First-principles data

[DFT (r2SCAN)] Y6AgIn5 (No. 65): longest distance from Y to its first shell of neighbours = 3.797 Å
[DFT (PBEsol)] Lu2O2Cl5 (No. 65): density = 4.293 g/cm³, mean distance to the nearest neighbour = 2.388 Å, lattice constant a = 7.973 Å, lattice constant b = 13.25 Å, lattice constant c = 4.095 Å, mean distance from the Lu site to its 2 nearest neighbours = 2.051 Å
[r2SCAN+D3(BJ)] PNO2F6 (No. 12), external pressure of 2 GPa: calculated smallest direct gap = 4.149 eV
[MACE-MPA-0 (machine-learned potential)] Fe5Co2Pd (I-4m2): shear modulus (Hill average) = 74.16 GPa, Young's modulus (Hill average) = 195.7 GPa, Poisson's ratio (Hill average) = 0.319, longitudinal speed of sound in a polycrystal = 5.736 km/s, transverse speed of sound in a polycrystal = 2.955 km/s, elastic Debye temperature = 426.7 K
[r2SCAN+rVV10] WSiC2 (No. 160), -0.8% strain applied along the [1-100] axis: density of states within about 0.2 eV of the Fermi level = 0.394 states/eV per atom, mean Fermi velocity = 3.480 10⁵ m/s
[rSCAN] SiGe4C3 (No. 121), (100) in-plane biaxial strain of +4.5%, no out-of-plane cell relaxation: energy relative to the unstrained cell = 55.28 meV/atom, mean in-plane stress, positive in tension = 13.08 GPa
[GW (G0W0@HSE06)] silver thiophosphate (No. 121), (001) in-plane biaxial strain of -3%, no out-of-plane cell relaxation: calculated smallest direct gap = 2.828 eV [lab value: unstrained Ag3PS4 (Pmn21): optical gap 2.43 eV (at room temperature, by diffuse reflectance)]
[PET-OMat-S (machine-learned potential)] CrInAl2 (I4/mmm): bulk modulus = 85 GPa
[DFT (r2SCAN)] HfZr3Mo2Si4 (No. 74): volume = 17.0 Å³ per atom
[hybrid DFT (HSE06)] InNbPt2 (No. 123): calculated band gap = 0.00 eV
[hybrid DFT (HSE06)] Al8N4AsP3 (Cm), +2.25% uniaxial strain along [010], other dimensions held: calculated band gap = 0.82 eV
[DFT (PBEsol)] K2NiPbO4 (No. 10), magnetic ordering: ferromagnetic: volume = 13.8 Å³ per atom
[mBJ] PbTi2SnO6 (No. 38): calculated smallest direct gap = 1.895 eV
[DFT (r2SCAN)] Zr2HgAl (Amm2): calculated band gap = 0.00 eV
[HSEsol] Y2ZrP3 (No. 164): calculated band gap = 0.00 eV
[DFT (PBEsol)] lead polonide (No. 216): formation energy = 0.03 eV per atom
[DFT (r2SCAN)] antifluorite lithium selenide (No. 225): volume = 18.1 Å³ per atom [lab value: volume 18.05 Å³/atom (diffraction)]
[DFT (PBEsol)] RbYIn2Br6 (No. 146): calculated band gap = 2.86 eV
[rVV10] V2Re2S3Te5 (No. 156) (remark: doubtful): net magnetic moment = 0.17 μB per atom
[M06-SX] CrInTe4 (No. 10): calculated band gap = 0.00 eV
[PET-MAD-S 1.6 (machine-learned potential)] SnGeCSi5 (P222), +3% uniaxial strain along [001]: energy relative to the unstrained cell = 5.254 meV/atom, uniaxial stress, positive in tension = 3.104 GPa
[BEEF-vdW] Si13C (I-4m2), on the lattice of Ge13C: calculated band gap = 0.27 eV
[r2SCAN+rVV10] InSbSe4 (No. 12): density of states within about 0.2 eV of the Fermi level = 0.436 states/eV per atom
[MGGAC] LaLuCl2Br4 (No. 5) (remark: doubtful): hole mass (harmonic mean over directions) = 2.052 m_e
[PET-OMat-S (machine-learned potential)] PdCu2Zn2 (No. 166): formation energy = -0.23 eV per atom
[PBE0] CdGeO3 (R-3c): onset of strong absorption (10 per μm) = 5.035 eV, reflectance at 589 nm = 10.74 %, refractive index at 589 nm = 1.975, extinction coefficient at 589 nm = 0.000, refractive index at 193 nm = 2.255, extinction coefficient at 193 nm = 0.337
[r2SCAN+D3(BJ)] carbon disulfide (No. 167): volume = 26.0 Å³ per atom
[hybrid DFT (HSE06)] Pb3MoO6 (No. 12), biaxial ε_∥ = -1%, (001) plane: onset of strong absorption (10 per μm) = 3.112 eV, reflectance at 589 nm = 21.21 %, refractive index at 589 nm = 2.707, extinction coefficient at 589 nm = 0.002, refractive index at 193 nm = 1.963, extinction coefficient at 193 nm = 1.384
[DFT (PBEsol)] CuSiP2 (I-42d), -1.2% uniaxial strain along [100]: volume = 17.6 Å³ per atom
[HISS] C3H5N3O8 (No. 36), external pressure of 2 GPa: calculated band gap = 6.44 eV
[DFT-LDA] MnRu2PtNi4 (No. 123): net magnetic moment = 0.18 μB per atom
[DFT (r2SCAN)] RuCoNiAl3 (P-3m1), P-3m1 order with 100% unlike pairs: density = 6.855 g/cm³, mean distance to the nearest neighbour = 2.471 Å, lattice constant a = 4.092 Å, lattice constant c = 10.01 Å